Relaxed structures from a DFT study of W on Sb's site in Sb2S3 (Pnma)

They can include metastable forms and reference structures, such as a clean host or a free molecule. Learned potentials proposed many of the starting structures, and made any amorphous part.

A periodic cell (S36Sb23W, atomic moments summing to 2.4 μB), relaxed in r2SCAN+rVV10 with forces of up to 0.19 eV/Å left:
60
Lattice="0 0 -11.2231 0 -11.4668 0 -11.522 0 0" pbc="T T T"
Sb -3.552 -10.316 -11.194
Sb -9.415 -6.852 -10.525
Sb -5.542 -6.949 -10.469
Sb -1.671 -6.884 -10.533
S -5.87 -1.429 -10.157
S -9.889 -1.24 -10.238
S -2.07 -1.476 -10.147
S -1.523 -9.291 -9.691
S -9.558 -9.215 -9.672
S -5.599 -9.189 -9.449
Sb -3.978 -2.583 -8.874
Sb -0.118 -2.503 -8.927
Sb -7.861 -2.392 -8.935
S -3.594 -6.362 -8.728
S -7.582 -6.285 -8.737
S -11.359 -6.25 -8.741
S -3.942 -0.542 -7.379
S -0.113 -0.52 -7.352
S -7.816 -0.442 -7.375
Sb -11.36 -8.264 -7.186
Sb -7.547 -8.287 -7.2
Sb -3.672 -8.34 -7.16
S -5.913 -3.413 -6.67
S -9.686 -3.426 -6.592
S -2.013 -3.445 -6.617
S -5.595 -7.238 -5.966
S -9.449 -7.165 -5.922
S -1.758 -7.196 -5.916
Sb -9.748 -1.158 -5.605
Sb -5.892 -1.167 -5.637
Sb -2.057 -1.173 -5.628
Sb -7.799 -4.532 -4.856
Sb -0.101 -4.536 -4.863
Sb -3.941 -4.548 -4.837
S -3.649 -10.08 -4.475
S -11.382 -10.022 -4.544
S -7.578 -10.032 -4.517
S -7.759 -2.274 -3.853
S -3.965 -2.271 -3.897
S -0.098 -2.274 -3.864
Sb -9.474 -8.91 -3.27
Sb -5.616 -8.981 -3.234
Sb -1.746 -8.944 -3.235
S -9.679 -5.163 -3.101
S -5.839 -5.201 -3.094
S -2.013 -5.168 -3.108
S -5.595 -10.983 -1.755
S -9.551 -10.857 -1.649
S -1.533 -10.897 -1.563
Sb -5.825 -3.183 -1.575
Sb -9.671 -3.123 -1.609
Sb -1.998 -3.153 -1.548
S -11.356 -7.961 -1.043
S -7.481 -8.011 -1.012
S -3.691 -8.05 -0.984
S -3.891 -4.298 -0.304
S -7.768 -4.226 -0.305
S -0.059 -4.242 -0.324
Sb -7.503 -10.286 -0.027
W -11.26 -10.065 -0.035

A periodic cell (S36Sb23W, atomic moments summing to 2.4 μB), relaxed in r2SCAN+rVV10 with forces of up to 0.16 eV/Å left:
60
Lattice="0 0 -11.2231 0 -11.4668 0 -11.522 0 0" pbc="T T T"
Sb -7.977 -10.359 -11.195
Sb -9.855 -6.965 -10.583
Sb -5.986 -7.001 -10.458
Sb -2.104 -6.913 -10.541
S -1.259 -0.989 -10.445
S -9.356 -1.472 -10.123
S -5.692 -1.513 -10.026
S -10.009 -9.362 -9.713
S -1.979 -9.232 -9.646
S -5.933 -9.239 -9.435
Sb -11.386 -2.376 -8.991
S -7.935 -6.388 -8.759
S -0.142 -6.291 -8.783
Sb -7.569 -2.666 -8.822
S -3.981 -6.293 -8.747
Sb -3.819 -2.479 -8.642
S -7.551 -0.59 -7.332
S -11.335 -0.506 -7.275
S -3.597 -0.41 -7.327
Sb -7.842 -8.332 -7.173
Sb -3.98 -8.286 -7.203
Sb -0.142 -8.256 -7.18
S -5.402 -3.345 -6.788
S -9.454 -3.489 -6.524
S -1.742 -3.462 -6.48
S -5.913 -7.244 -5.967
S -2.045 -7.143 -5.952
S -9.731 -7.187 -5.912
Sb -9.372 -1.19 -5.58
Sb -5.543 -1.121 -5.592
Sb -1.654 -1.169 -5.5
Sb -11.326 -4.546 -4.856
Sb -7.529 -4.628 -4.679
Sb -3.561 -4.574 -4.744
S -3.993 -10.012 -4.557
S -7.88 -10.086 -4.483
S -0.194 -9.987 -4.537
S -7.411 -2.299 -3.904
S -11.341 -2.3 -3.797
S -3.717 -2.284 -3.804
Sb -2.107 -8.883 -3.273
Sb -9.804 -8.989 -3.193
Sb -5.94 -9.007 -3.231
S -9.384 -5.192 -3.039
S -5.598 -5.235 -2.981
S -1.759 -5.18 -3.035
S -5.909 -11.032 -1.772
S -2.028 -10.863 -1.718
S -9.999 -10.949 -1.577
Sb -1.724 -3.068 -1.565
Sb -5.567 -3.193 -1.502
Sb -9.388 -3.145 -1.454
S -0.193 -8.026 -1.058
S -7.844 -8.111 -1.014
S -4.046 -8.07 -1.009
S -11.332 -4.258 -0.327
S -7.516 -4.313 -0.222
S -3.608 -4.161 -0.246
Sb -4.015 -10.353 -0.053
W -0.306 -10.22 -0.015

A periodic cell (S36Sb23W, charge +2, atomic moments summing to 0.8 μB), relaxed in r2SCAN+rVV10 with forces of up to 0.27 eV/Å left:
60
Lattice="0 0 -11.2231 0 -11.4668 0 -11.522 0 0" pbc="T T T"
Sb -5.747 -6.958 -10.548
Sb -9.515 -6.775 -10.36
Sb -1.976 -6.784 -10.332
S -9.624 -1.398 -10.169
S -5.788 -1.44 -10.195
S -1.953 -1.417 -10.167
S -9.848 -9.239 -9.777
S -1.667 -9.244 -9.764
S -5.764 -9.185 -9.448
Sb -7.707 -2.534 -8.94
Sb -3.857 -2.547 -8.935
Sb -0.017 -2.527 -8.939
S -7.763 -6.318 -8.651
S -3.754 -6.33 -8.637
S -11.519 -6.239 -8.629
S -7.686 -0.554 -7.36
S -3.86 -0.559 -7.362
S -0.011 -0.548 -7.353
Sb -7.662 -8.411 -7.172
Sb -3.86 -8.43 -7.172
Sb -11.51 -8.344 -7.209
S -9.593 -3.482 -6.594
S -5.764 -3.484 -6.587
S -1.934 -3.485 -6.598
S -5.753 -7.26 -6.026
S -9.589 -7.264 -5.874
S -1.908 -7.29 -5.872
Sb -9.614 -1.222 -5.632
Sb -5.77 -1.22 -5.622
Sb -1.934 -1.224 -5.634
Sb -11.521 -4.556 -4.827
Sb -7.676 -4.559 -4.846
Sb -3.837 -4.563 -4.846
S -0.013 -10.069 -4.614
S -3.853 -10.055 -4.54
S -7.696 -10.043 -4.528
S -7.666 -2.323 -3.827
S -3.865 -2.321 -3.836
S -0.006 -2.301 -3.848
Sb -9.617 -8.835 -3.522
Sb -1.926 -8.838 -3.535
Sb -5.763 -8.924 -3.188
S -5.752 -5.287 -3.091
S -9.598 -5.192 -3.086
S -1.916 -5.195 -3.083
S -5.759 -10.956 -1.754
S -9.852 -10.714 -1.587
S -1.675 -10.727 -1.571
Sb -5.75 -3.29 -1.582
Sb -9.586 -3.173 -1.566
Sb -1.913 -3.176 -1.555
S 0 -7.702 -1.36
S -7.636 -7.973 -0.957
S -3.887 -7.991 -0.967
W 0 -9.592 -0.327
S -7.704 -4.335 -0.273
S -3.784 -4.337 -0.268
S -11.503 -4.249 -0.277
Sb -7.729 -10.28 -0.008
Sb -3.793 -10.292 -0.015

A periodic cell (S36Sb23W, charge +2, atomic moments summing to 0.8 μB), relaxed in r2SCAN+rVV10 with forces of up to 0.13 eV/Å left:
60
Lattice="0 0 -11.2231 0 -11.4668 0 -11.522 0 0" pbc="T T T"
Sb -3.616 -10.28 -11.217
S -10.451 -0.823 -10.563
Sb -5.485 -6.961 -10.492
Sb -1.626 -6.952 -10.509
Sb -9.366 -6.881 -10.483
S -5.915 -1.511 -10.06
S -2.264 -1.457 -10.142
S -1.463 -9.396 -9.747
S -9.586 -9.259 -9.717
S -5.577 -9.277 -9.534
Sb -0.214 -2.261 -8.981
Sb -4.03 -2.656 -8.856
S -3.563 -6.464 -8.73
S -11.35 -6.285 -8.715
S -7.534 -6.349 -8.741
Sb -7.745 -2.489 -8.628
S -4.02 -0.584 -7.336
S -7.964 -0.405 -7.333
S -0.214 -0.434 -7.277
Sb -11.342 -8.306 -7.173
Sb -3.666 -8.433 -7.118
Sb -7.534 -8.342 -7.149
S -6.151 -3.35 -6.809
S -2.058 -3.463 -6.595
S -9.797 -3.452 -6.517
S -5.57 -7.258 -5.983
S -1.761 -7.269 -5.853
S -9.434 -7.174 -5.945
Sb -2.176 -1.198 -5.602
Sb -5.995 -1.13 -5.61
Sb -9.863 -1.177 -5.511
Sb -0.214 -4.511 -4.899
Sb -7.95 -4.547 -4.793
Sb -4.005 -4.613 -4.687
S -11.326 -9.99 -4.551
S -3.645 -10.06 -4.477
S -7.538 -9.993 -4.506
S -4.132 -2.285 -3.924
S -7.833 -2.28 -3.812
S -0.194 -2.299 -3.79
Sb -1.705 -8.907 -3.333
Sb -9.435 -8.8 -3.278
Sb -5.598 -8.93 -3.221
S -9.77 -5.19 -3.078
S -2.138 -5.183 -3.065
S -5.918 -5.242 -3.014
S -5.58 -10.976 -1.739
S -9.555 -10.802 -1.739
S -1.492 -10.898 -1.589
Sb -9.771 -3.139 -1.621
Sb -5.938 -3.234 -1.485
Sb -2.107 -3.147 -1.478
S -11.298 -7.993 -1.083
S -7.484 -8.03 -1.014
S -3.66 -8.028 -1.019
S -0.175 -4.228 -0.309
S -3.97 -4.329 -0.22
S -7.894 -4.238 -0.249
W -11.273 -10.161 -0.148
Sb -7.479 -10.301 -0.016

A periodic cell (S36Sb23W, charge +2, atomic moments summing to 0.8 μB), relaxed in r2SCAN+rVV10 with forces of up to 0.17 eV/Å left:
60
Lattice="0 0 -11.2231 0 -11.4668 0 -11.522 0 0" pbc="T T T"
Sb -5.677 -6.928 -10.565
Sb -1.871 -6.702 -10.451
Sb -9.476 -6.852 -10.423
S -9.649 -1.391 -10.205
S -5.8 -1.425 -10.216
S -1.958 -1.423 -10.179
S -9.798 -9.306 -9.764
S -1.63 -9.175 -9.807
S -5.698 -9.223 -9.561
Sb -7.722 -2.505 -8.951
Sb -3.865 -2.533 -8.934
Sb -0.022 -2.528 -8.95
S -7.68 -6.375 -8.725
S -3.738 -6.356 -8.698
S -11.486 -6.247 -8.688
S -7.695 -0.532 -7.377
S -3.864 -0.543 -7.38
S -0.018 -0.54 -7.375
Sb -3.808 -8.397 -7.182
Sb -11.479 -8.33 -7.225
Sb -7.652 -8.414 -7.13
S -9.602 -3.466 -6.62
S -5.773 -3.467 -6.613
S -1.943 -3.471 -6.629
S -9.562 -7.229 -5.957
S -5.719 -7.248 -6.019
S -1.873 -7.281 -5.873
Sb -1.931 -1.21 -5.661
Sb -9.618 -1.208 -5.642
Sb -5.776 -1.209 -5.632
Sb -11.519 -4.55 -4.85
Sb -7.692 -4.553 -4.882
Sb -3.837 -4.557 -4.859
S -11.46 -10.043 -4.621
S -3.787 -10.055 -4.523
S -7.657 -10.016 -4.529
S -7.68 -2.311 -3.863
S -3.873 -2.315 -3.851
S -0.014 -2.294 -3.871
Sb -1.843 -8.869 -3.49
Sb -9.565 -8.823 -3.414
Sb -5.707 -8.89 -3.231
S -5.768 -5.27 -3.12
S -9.607 -5.194 -3.116
S -1.914 -5.196 -3.106
S -5.707 -10.931 -1.753
S -9.77 -10.732 -1.672
S -1.598 -10.82 -1.581
Sb -5.769 -3.276 -1.604
Sb -9.588 -3.184 -1.584
Sb -1.92 -3.18 -1.576
S -0.011 -7.801 -1.19
S -7.617 -7.984 -1.004
S -3.818 -7.97 -1.047
S -11.51 -4.254 -0.297
S -7.717 -4.348 -0.292
S -3.812 -4.325 -0.301
W -11.492 -9.797 -0.247
Sb -7.651 -10.289 -0.062
Sb -3.773 -10.217 -0.006

A periodic cell (S36Sb23W, charge +3), relaxed in HSE06 with forces of up to 0.15 eV/Å left:
60
Lattice="0 0 -11.2231 0 -11.4668 0 -11.522 0 0" pbc="T T T"
Sb -7.748 -10.252 -11.193
Sb -5.51 -6.959 -10.607
S -10.479 -0.644 -10.57
Sb -9.337 -6.804 -10.466
Sb -1.654 -7.003 -10.302
S -2.221 -1.444 -10.16
S -5.813 -1.508 -10.043
S -1.517 -9.459 -9.723
S -9.661 -9.142 -9.701
S -5.601 -9.22 -9.546
Sb -0.166 -2.157 -9.023
Sb -3.941 -2.648 -8.871
S -7.558 -6.345 -8.753
S -3.555 -6.465 -8.72
S -11.426 -6.309 -8.619
Sb -7.634 -2.481 -8.607
S -3.918 -0.622 -7.317
S -7.916 -0.431 -7.32
Sb -7.594 -8.325 -7.215
S -0.147 -0.43 -7.247
Sb -3.744 -8.437 -7.122
Sb -11.369 -8.335 -7.118
S -6.082 -3.347 -6.814
S -1.938 -3.45 -6.607
S -9.721 -3.466 -6.508
S -5.634 -7.28 -6.03
S -9.464 -7.215 -5.942
S -1.82 -7.341 -5.787
Sb -5.871 -1.188 -5.594
Sb -2.08 -1.212 -5.624
Sb -9.747 -1.207 -5.536
Sb -0.177 -4.484 -4.965
Sb -7.922 -4.557 -4.769
S -11.37 -10.004 -4.559
Sb -3.991 -4.652 -4.633
S -3.728 -10.055 -4.49
S -7.586 -10.016 -4.503
S -4.08 -2.311 -3.966
S -0.108 -2.354 -3.788
S -7.758 -2.308 -3.833
Sb -1.773 -8.87 -3.459
Sb -9.46 -8.842 -3.347
Sb -5.658 -8.947 -3.236
S -9.669 -5.235 -3.07
S -2.1 -5.182 -3.092
S -5.847 -5.249 -2.996
S -5.726 -10.926 -1.703
S -9.608 -10.75 -1.719
Sb -9.709 -3.217 -1.661
S -1.537 -10.864 -1.577
Sb -2.032 -3.194 -1.505
Sb -5.85 -3.268 -1.448
S -11.344 -8.043 -1.137
S -3.742 -8.038 -1.016
S -7.561 -7.976 -0.936
S -0.126 -4.23 -0.326
W -11.482 -10.065 -0.19
S -3.892 -4.337 -0.203
S -7.797 -4.246 -0.244
Sb -3.91 -10.262 -0.01

A periodic cell (S36Sb23W, charge +2, net moment 1 μB), relaxed in HSE06:
60
Lattice="0 0 -11.2231 0 -11.4668 0 -11.522 0 0" pbc="T T T"
Sb -3.671 -10.283 -11.214
S -10.464 -0.793 -10.584
Sb -5.505 -6.995 -10.528
Sb -1.647 -6.98 -10.534
Sb -9.383 -6.912 -10.496
S -2.219 -1.463 -10.131
S -5.841 -1.549 -10.023
S -1.5 -9.378 -9.766
S -9.635 -9.26 -9.734
S -5.601 -9.279 -9.562
Sb -0.172 -2.216 -8.983
S -3.602 -6.49 -8.765
S -7.546 -6.4 -8.781
S -11.379 -6.324 -8.753
Sb -3.951 -2.665 -8.847
Sb -7.646 -2.519 -8.586
S -3.953 -0.635 -7.315
S -7.907 -0.455 -7.31
Sb -11.377 -8.292 -7.194
Sb -7.563 -8.337 -7.172
S -0.156 -0.448 -7.245
Sb -3.702 -8.394 -7.148
S -6.088 -3.355 -6.782
S -1.985 -3.471 -6.564
S -9.739 -3.464 -6.489
S -5.615 -7.282 -5.996
S -9.464 -7.193 -5.976
S -1.794 -7.291 -5.875
Sb -5.902 -1.164 -5.598
Sb -2.102 -1.225 -5.6
Sb -9.794 -1.208 -5.513
Sb -0.15 -4.511 -4.907
Sb -7.907 -4.565 -4.746
Sb -3.941 -4.634 -4.67
S -11.357 -9.995 -4.558
S -3.68 -10.075 -4.473
S -7.564 -9.999 -4.515
S -4.084 -2.311 -3.945
S -7.777 -2.313 -3.809
S -0.129 -2.337 -3.794
Sb -1.739 -8.961 -3.339
Sb -9.461 -8.841 -3.31
Sb -5.627 -8.973 -3.232
S -9.715 -5.207 -3.072
S -2.095 -5.183 -3.072
S -5.856 -5.234 -3.018
S -5.626 -10.968 -1.723
S -9.588 -10.785 -1.737
S -1.526 -10.896 -1.584
Sb -9.717 -3.182 -1.625
Sb -5.877 -3.265 -1.475
Sb -2.055 -3.19 -1.483
S -11.332 -8.004 -1.087
S -7.519 -8.052 -1.007
S -3.684 -8.069 -1.028
S -7.829 -4.254 -0.266
S -0.13 -4.232 -0.321
W -11.318 -10.16 -0.17
S -3.917 -4.336 -0.221
Sb -7.521 -10.3 -0.029

A periodic cell (S36Sb23W, charge +1, net moment 2 μB), relaxed in HSE06:
60
Lattice="0 0 -11.2231 0 -11.4668 0 -11.522 0 0" pbc="T T T"
Sb -3.632 -10.317 -11.199
Sb -1.663 -6.988 -10.561
S -10.445 -0.833 -10.57
Sb -5.525 -7.007 -10.504
Sb -9.411 -6.92 -10.538
S -2.196 -1.473 -10.121
S -5.827 -1.567 -10.004
S -1.546 -9.357 -9.743
S -9.611 -9.229 -9.699
S -5.622 -9.233 -9.494
Sb -0.155 -2.256 -8.978
S -3.603 -6.44 -8.772
S -11.396 -6.304 -8.785
S -7.576 -6.342 -8.795
Sb -3.936 -2.679 -8.844
Sb -7.63 -2.542 -8.577
S -3.937 -0.645 -7.316
S -7.897 -0.466 -7.314
S -0.145 -0.469 -7.251
Sb -11.387 -8.252 -7.208
Sb -7.563 -8.289 -7.228
Sb -3.707 -8.35 -7.188
S -6.07 -3.357 -6.772
S -9.73 -3.465 -6.48
S -1.981 -3.476 -6.543
S -5.621 -7.27 -6.004
S -9.473 -7.169 -5.978
S -1.801 -7.255 -5.898
Sb -5.895 -1.156 -5.592
Sb -2.094 -1.217 -5.594
Sb -9.786 -1.2 -5.513
Sb -0.14 -4.521 -4.903
Sb -7.899 -4.576 -4.734
Sb -3.924 -4.64 -4.672
S -11.377 -10.005 -4.557
S -3.686 -10.097 -4.484
S -7.582 -10.008 -4.55
S -4.077 -2.312 -3.949
S -7.764 -2.312 -3.815
S -0.118 -2.337 -3.799
Sb -1.759 -9.002 -3.294
Sb -9.473 -8.886 -3.307
Sb -5.641 -9.018 -3.241
S -9.702 -5.198 -3.059
S -2.085 -5.173 -3.062
S -5.848 -5.222 -3.011
S -5.653 -10.997 -1.752
S -9.543 -10.826 -1.743
S -1.58 -10.898 -1.585
Sb -9.708 -3.151 -1.633
Sb -5.867 -3.241 -1.481
Sb -2.048 -3.168 -1.486
S -11.353 -8.013 -1.068
S -7.514 -8.059 -1.005
S -3.71 -8.099 -1.013
S -7.823 -4.222 -0.276
S -0.117 -4.215 -0.335
S -3.906 -4.317 -0.231
Sb -7.56 -10.323 -0.063
W -11.302 -10.19 -0.112

A periodic cell (S36Sb23W, net moment 3 μB), relaxed in HSE06:
60
Lattice="0 0 -11.2231 0 -11.4668 0 -11.522 0 0" pbc="T T T"
Sb -3.562 -10.333 -11.209
Sb -1.672 -6.993 -10.598
Sb -9.451 -6.928 -10.585
Sb -5.554 -7.003 -10.467
S -10.31 -0.966 -10.478
S -2.176 -1.492 -10.136
S -5.832 -1.544 -10.023
S -1.542 -9.341 -9.723
S -9.573 -9.222 -9.68
S -5.627 -9.217 -9.456
Sb -0.132 -2.342 -9.022
S -3.613 -6.42 -8.779
S -11.388 -6.305 -8.814
S -7.58 -6.318 -8.789
Sb -3.949 -2.662 -8.848
Sb -7.659 -2.49 -8.613
S -3.94 -0.635 -7.327
S -0.158 -0.529 -7.278
S -7.902 -0.436 -7.314
Sb -7.551 -8.267 -7.249
Sb -3.693 -8.326 -7.192
Sb -11.381 -8.232 -7.212
S -6.088 -3.344 -6.794
S -9.733 -3.459 -6.486
S -2.01 -3.487 -6.525
S -5.609 -7.269 -5.994
S -9.472 -7.158 -5.974
S -1.787 -7.202 -5.945
Sb -5.928 -1.155 -5.603
Sb -2.107 -1.214 -5.603
Sb -9.825 -1.184 -5.536
Sb -0.144 -4.53 -4.888
Sb -7.914 -4.559 -4.745
Sb -3.93 -4.634 -4.691
S -3.686 -10.113 -4.478
S -11.39 -10.006 -4.527
S -7.584 -10.023 -4.546
S -4.086 -2.312 -3.953
S -7.768 -2.297 -3.82
S -0.128 -2.327 -3.811
Sb -5.637 -9.044 -3.252
Sb -9.48 -8.918 -3.277
Sb -1.772 -9.019 -3.21
S -9.704 -5.162 -3.055
S -2.091 -5.168 -3.071
S -5.857 -5.218 -3.014
S -5.634 -11.006 -1.749
S -9.525 -10.856 -1.711
S -1.575 -10.938 -1.576
Sb -9.721 -3.1 -1.592
Sb -5.88 -3.228 -1.514
Sb -2.062 -3.161 -1.485
S -11.362 -8.01 -1.069
S -7.505 -8.071 -1.014
S -3.711 -8.107 -1.002
S -0.124 -4.244 -0.361
S -7.828 -4.19 -0.279
S -3.919 -4.311 -0.249
Sb -7.548 -10.326 -0.057
W -11.254 -10.199 -0.035

A periodic cell (S36Sb23W, charge -1, net moment 2 μB), relaxed in HSE06 with forces of up to 0.13 eV/Å left:
60
Lattice="0 0 -11.2231 0 -11.4668 0 -11.522 0 0" pbc="T T T"
Sb -3.579 -10.36 -11.218
S -10.658 -0.815 -10.83
Sb -9.455 -6.897 -10.562
Sb -1.709 -6.946 -10.625
Sb -5.556 -7.014 -10.546
S -2.357 -1.475 -10.193
S -6.11 -1.505 -10.069
S -1.565 -9.323 -9.783
S -9.647 -9.22 -9.739
S -5.666 -9.223 -9.503
Sb -4.126 -2.595 -9.001
Sb -11.143 -2.318 -8.966
S -7.631 -6.357 -8.814
S -3.625 -6.438 -8.802
S -11.418 -6.315 -8.818
Sb -7.992 -2.683 -8.693
Sb -7.581 -8.31 -7.266
S -7.827 -0.652 -7.265
S -3.982 -0.658 -7.298
S -11.465 -0.532 -7.256
Sb -11.404 -8.251 -7.218
Sb -3.717 -8.336 -7.216
S -1.98 -3.53 -6.506
S -9.649 -3.485 -6.373
S -5.851 -3.532 -6.411
S -5.643 -7.257 -6.048
S -9.49 -7.168 -6.018
S -1.814 -7.209 -5.958
Sb -5.832 -1.257 -5.561
Sb -2.049 -1.285 -5.616
Sb -9.684 -1.196 -5.491
Sb -7.764 -4.575 -4.739
Sb -3.906 -4.567 -4.706
Sb -0.192 -4.567 -4.704
S -7.613 -9.966 -4.577
S -11.42 -9.937 -4.559
S -3.702 -10.059 -4.502
S -3.9 -2.284 -3.801
S -0.104 -2.315 -3.758
S -7.724 -2.376 -3.682
Sb -5.659 -9.004 -3.265
Sb -1.805 -8.913 -3.291
Sb -9.498 -8.819 -3.346
S -9.702 -5.24 -3.015
S -5.785 -5.217 -2.969
S -2.014 -5.143 -2.946
S -5.675 -10.993 -1.792
S -9.558 -10.755 -1.795
S -1.628 -10.843 -1.647
Sb -9.691 -3.211 -1.637
Sb -5.859 -3.219 -1.479
Sb -2.002 -3.094 -1.318
S -11.406 -7.949 -1.134
S -3.741 -8.072 -1.025
S -7.519 -8.041 -1.031
S -7.795 -4.25 -0.254
S -3.912 -4.324 -0.209
S -0.029 -4.214 -0.201
Sb -7.55 -10.324 -0.107
W -11.308 -10.134 -0.132

A periodic cell (S36Sb23W, charge -2, net moment 3 μB), relaxed in HSE06 with forces of up to 0.11 eV/Å left:
60
Lattice="0 0 -11.2231 0 -11.4668 0 -11.522 0 0" pbc="T T T"
S -10.494 -0.855 -10.797
Sb -1.737 -6.941 -10.67
Sb -9.51 -6.899 -10.607
Sb -5.601 -7.01 -10.516
S -2.341 -1.459 -10.211
S -6.083 -1.524 -10.051
S -1.609 -9.308 -9.8
S -9.657 -9.21 -9.754
S -5.699 -9.215 -9.489
Sb -4.099 -2.603 -9.008
Sb -11.036 -2.375 -9.003
S -3.672 -6.414 -8.808
S -11.442 -6.307 -8.847
S -7.647 -6.347 -8.811
Sb -7.985 -2.755 -8.671
Sb -7.591 -8.302 -7.289
Sb -11.423 -8.245 -7.251
S -7.798 -0.697 -7.269
S -3.946 -0.66 -7.301
S -11.41 -0.577 -7.27
Sb -3.736 -8.321 -7.234
S -1.966 -3.543 -6.485
S -5.817 -3.537 -6.387
S -9.602 -3.503 -6.343
S -5.658 -7.256 -6.044
S -9.517 -7.161 -6.04
S -1.826 -7.187 -5.996
Sb -2.012 -1.298 -5.617
Sb -5.793 -1.266 -5.549
Sb -9.657 -1.195 -5.502
Sb -7.753 -4.578 -4.703
Sb -3.888 -4.567 -4.684
Sb -0.179 -4.584 -4.664
S -7.643 -9.974 -4.589
S -11.451 -9.934 -4.557
S -3.727 -10.064 -4.513
S -3.865 -2.277 -3.794
S -0.088 -2.317 -3.753
S -7.686 -2.37 -3.664
Sb -9.52 -8.815 -3.361
Sb -5.682 -9.025 -3.269
Sb -1.842 -8.918 -3.266
S -9.682 -5.212 -2.992
S -5.758 -5.206 -2.933
S -1.994 -5.137 -2.929
S -5.713 -11.006 -1.805
S -9.593 -10.749 -1.807
S -1.654 -10.873 -1.658
Sb -9.702 -3.15 -1.608
Sb -5.85 -3.186 -1.462
Sb -1.991 -3.044 -1.263
S -11.438 -7.899 -1.135
S -3.772 -8.075 -1.035
S -7.549 -8.045 -1.049
S -7.792 -4.215 -0.252
S -3.89 -4.318 -0.199
S -0.015 -4.236 -0.22
Sb -7.635 -10.326 -0.116
W -11.349 -10.112 -0.14
Sb -3.596 -10.369 -0.019

A periodic cell (S36Sb23W, charge -3), relaxed in HSE06:
60
Lattice="0 0 -11.2231 0 -11.4668 0 -11.522 0 0" pbc="T T T"
Sb -3.561 -10.312 -11.183
S -10.648 -0.829 -10.834
Sb -1.754 -6.867 -10.715
Sb -9.533 -6.899 -10.618
Sb -5.597 -6.984 -10.493
S -2.352 -1.502 -10.169
S -6.075 -1.512 -10.031
S -1.547 -9.342 -9.865
S -9.686 -9.188 -9.746
S -5.691 -9.168 -9.446
Sb -4.116 -2.664 -8.999
Sb -11.061 -2.399 -8.964
S -11.473 -6.282 -8.854
S -3.63 -6.42 -8.799
S -7.671 -6.325 -8.814
Sb -7.975 -2.738 -8.689
Sb -7.607 -8.281 -7.308
Sb -3.751 -8.329 -7.254
Sb -11.413 -8.245 -7.333
S -7.801 -0.692 -7.269
S -3.929 -0.7 -7.303
S -11.416 -0.592 -7.272
S -1.947 -3.551 -6.475
S -5.81 -3.548 -6.383
S -9.608 -3.515 -6.342
S -5.666 -7.257 -6.055
S -9.531 -7.177 -6.057
S -1.833 -7.249 -5.977
Sb -2 -1.3 -5.62
Sb -5.77 -1.282 -5.53
Sb -9.635 -1.205 -5.5
Sb -7.754 -4.593 -4.717
Sb -3.875 -4.585 -4.654
S -7.657 -9.992 -4.61
Sb -0.174 -4.598 -4.644
S -3.745 -10.112 -4.503
S -11.449 -10.015 -4.526
S -3.862 -2.272 -3.801
S -7.678 -2.369 -3.687
S -0.075 -2.326 -3.738
Sb -9.526 -8.858 -3.379
Sb -5.697 -9.027 -3.323
Sb -1.839 -8.954 -3.33
S -9.663 -5.202 -2.981
S -5.756 -5.168 -2.918
S -1.992 -5.123 -2.904
S -5.734 -10.988 -1.835
S -9.584 -10.747 -1.796
S -1.637 -10.811 -1.613
Sb -9.672 -3.109 -1.628
Sb -5.851 -3.138 -1.435
Sb -1.987 -3.009 -1.205
S -11.433 -7.927 -1.076
S -3.792 -8.053 -1.006
S -7.534 -8.018 -1.033
S -7.778 -4.201 -0.259
Sb -7.614 -10.334 -0.214
W -11.339 -10.177 -0.156
S -3.903 -4.31 -0.201
S -11.495 -4.182 -0.212

A periodic cell (S36Sb23W, charge -3, net moment 2 μB), relaxed in HSE06:
60
Lattice="0 0 -11.2231 0 -11.4668 0 -11.522 0 0" pbc="T T T"
Sb -3.47 -10.308 -11.151
S -10.511 -0.869 -10.825
Sb -9.591 -6.909 -10.647
Sb -1.799 -6.705 -10.647
Sb -5.629 -7.012 -10.516
S -2.313 -1.531 -10.193
S -6.055 -1.541 -10.049
S -1.544 -9.402 -9.791
S -9.679 -9.194 -9.729
S -5.702 -9.201 -9.475
Sb -4.094 -2.652 -8.989
Sb -10.976 -2.38 -8.997
S -3.694 -6.404 -8.804
S -7.671 -6.35 -8.824
S -11.48 -6.246 -8.838
Sb -7.952 -2.776 -8.657
Sb -7.604 -8.298 -7.312
Sb -3.748 -8.341 -7.25
Sb -11.449 -8.231 -7.301
S -7.776 -0.695 -7.287
S -3.918 -0.689 -7.325
S -11.376 -0.591 -7.29
S -1.947 -3.563 -6.488
S -9.585 -3.506 -6.36
S -5.793 -3.536 -6.396
S -5.656 -7.27 -6.06
S -9.543 -7.17 -6.061
S -1.854 -7.2 -6.009
Sb -5.772 -1.269 -5.556
Sb -1.991 -1.322 -5.608
Sb -9.623 -1.195 -5.51
Sb -7.74 -4.579 -4.724
Sb -0.183 -4.604 -4.661
S -7.676 -9.952 -4.61
S -11.483 -9.947 -4.558
Sb -3.872 -4.591 -4.635
S -3.741 -10.08 -4.488
S -3.84 -2.267 -3.812
S -0.074 -2.322 -3.782
S -7.668 -2.354 -3.722
Sb -9.561 -8.825 -3.355
Sb -1.869 -8.93 -3.263
Sb -5.716 -9.028 -3.249
S -9.657 -5.195 -3
S -5.75 -5.156 -2.916
S -1.983 -5.152 -2.934
S -5.776 -11.013 -1.824
S -9.611 -10.764 -1.817
S -1.643 -10.88 -1.648
Sb -9.689 -3.119 -1.608
Sb -5.859 -3.119 -1.412
Sb -1.978 -3.019 -1.156
S -7.582 -8.057 -1.066
S -11.478 -7.916 -1.074
S -3.772 -8.068 -1.016
S -7.789 -4.19 -0.258
Sb -7.642 -10.358 -0.181
S -11.505 -4.261 -0.249
S -3.891 -4.334 -0.206
W -11.36 -10.114 -0.114
